Simulation summary

PET-MAD-S 1.6 (machine-learned potential) predicts that rhombohedral Ag$_{2}$ZrWO$_{6}$ (R$\bar{3}$) (remark: without LO-TO splitting) has an ω$_{max}$(Γ) of 869 1/cm.
r2SCAN gives rhombohedral Cd$_{3}$Zn$_{2}$Se$_{5}$ (R3m) ((11$\bar{2}$0) biaxial strain, ε$_{∥}$ = +1.5%, ε$_{⊥}$ = 0) a mean nearest-neighbor separation of 2.568 Å, a minimum first-shell distance around Se of 2.471 Å and a distance from Se to its farthest first-shell neighbor of 2.681 Å.
PBEsol gives trigonal ScGaN$_{2}$ (P$\bar{3}$m1) a mean atomic volume of 10.3 Å³/atom.
When LiNbO3 (R3c) is measured, the optical gap is 3.78 eV. PBE0@PBE gives ferroelectric LiNbO$_{3}$ a theoretical energy gap of 6.14 eV.
r2SCAN gives monoclinic SrCr$_{2}$F$_{8}$ (C2/m) a largest on-site spin moment of 2.860 Bohr magnetons.
Measurements on KO4Cl (Pnma) find a band gap of 6.0 eV (approximate value). HSE06 predicts that cubic KO$_{4}$Cl (F$\bar{4}$3m) has a theoretical energy gap of 6.91 eV.
PBEsol gives CuPt-ordered InGaSb$_{2}$ (uniaxial strain ε = +1% along [11$\bar{2}$0]) a strain energy E$_{s}$ of 0.562 meV/atom and an applied uniaxial stress (σ > 0 for tension) of 0.578 GPa.
PBEsol gives Sr2HfNbO6 (P4/mmm) (pressure: 6 GPa) a mean atomic volume of 13.0 Å³/atom.
Experiment gives unstrained Mn0.50Zn0.50 (alloy, β1, CsCl type, Pm-3m) an ordered moment of 3.4 μB (for Mn, canted, total Mn moment, neutron diffraction). PBE predicts that cubic MnZn (Pm$\bar{3}$m) (biaxially strained by +1% in the (110) plane) has a density of states N(E) averaged over approximately E$_{F}$ ± 0.2 eV of 0.498 states/eV per atom, a ⟨v$_{F}$⟩ of 2.886 10⁵ m/s, a spin polarisation in the vicinity of the Fermi level of -45.03 % and a largest on-site spin moment of 2.748 Bohr magnetons.
PBEsol predicts that orthorhombic CuCoNi$_{2}$Al$_{4}$ (Pmmm) (uniaxial strain ε = -2% along [010]) has a mean atomic volume of 11.8 Å³/atom.
When ZrSiO4 (body-centred tetragonal, I41/amd) is measured, the band gap is 6.5 eV (approximate experimental value). PBE gives ZrSiO4 (P21/c) a theoretical energy gap of 2.65 eV.
revPBE predicts that Al2PAs (P-4m2) has a mean atomic volume of 22.5 Å³/atom.
LAK gives monoclinic Rb$_{2}$Ge$_{2}$Br$_{3}$I$_{3}$ (Cm) (lattice parameters set to Cs$_{2}$Ge$_{2}$Br$_{3}$I$_{3}$ values) a reciprocal of the direction-averaged inverse hole effective mass of 0.048 mₑ.
PBEsol gives monoclinic MgTiTa$_{2}$O$_{8}$ (P2) a mean atomic volume of 10.9 Å³/atom.
PBEsol gives NiCo2Se4 (Fd-3m) a lattice parameter along the a axis of 9.720 Å, a crystallographic density D$_{x}$ of 7.124 g/cm3, a mean nearest-neighbor separation of 2.282 Å, a minimum first-shell distance around Ni of 2.256 Å and a distance from Ni to its farthest first-shell neighbor of 2.256 Å.
SevenNet-l3i5 (machine-learned potential) predicts that cubic Fe$_{3}$NiSi (P2$_{1}$3) (biaxially strained by +2.4% in the (001) plane) has a strain energy E$_{s}$ of 8.997 meV/atom and an average in-plane stress (σ$_{xx}$ + σ$_{yy}$)/2 (tensile > 0) of 5.205 GPa.
LDA gives cubic Mg$_{2}$AgCd (Fm$\bar{3}$m) (+2% strain along the [111] axis, no transverse cell relaxation) a density of states N(E) averaged over approximately E$_{F}$ ± 0.2 eV of 0.266 states/eV per atom, a ⟨v$_{F}$⟩ of 12.92 10⁵ m/s, a strain energy E$_{s}$ of 3.216 meV/atom and an applied uniaxial stress (σ > 0 for tension) of 2.832 GPa.
CHGNet 0.3.0 (machine-learned potential) predicts that monoclinic LaYLu$_{2}$O$_{6}$ (Pm) has a mean atomic volume of 14.0 Å³/atom.
Measurements on Mo2N (I41/amd) find a = 4.204 Å (β, tetragonal) and a density of 9.3 g/cm³ (β, tetragonal). PBEsol predicts that beta-Mo$_{2}$N has a lattice parameter along the a axis of 4.216 Å, a c of 7.958 Å, a crystallographic density D$_{x}$ of 9.671 g/cm3 and a mean nearest-neighbor separation of 2.075 Å.
As measured, Pt5Ga3 (Cmmm) at ambient pressure has a volume of 14.74 Å³/atom (diffraction). PBE predicts that orthorhombic Pt$_{5}$Ga$_{3}$ (Cmmm) (at 15 GPa) has a mean atomic volume of 14.3 Å³/atom.
r2SCAN gives orthorhombic V$_{12}$AlSn$_{3}$ (Pmmm) (biaxially strained by +2.25% in the (100) plane) a distance from Al to its farthest first-shell neighbor of 2.752 Å and a perpendicular strain ε$_{⊥}$ along the (100) normal of -2.365 %.
LDA gives orthorhombic TaW (Cmmm) a density of states N(E) averaged over approximately E$_{F}$ ± 0.2 eV of 0.735 states/eV per atom and a ⟨v$_{F}$⟩ of 6.525 10⁵ m/s.
r2SCAN predicts that orthorhombic Ca$_{2}$In (Pnma) (biaxially strained by +2% in the (001) plane) has a theoretical energy gap of 0.00 eV.
PBEsol gives cubic LiW$_{2}$O$_{4}$ (Fd$\bar{3}$m) (at 6 GPa) a mean atomic volume of 9.9 Å³/atom.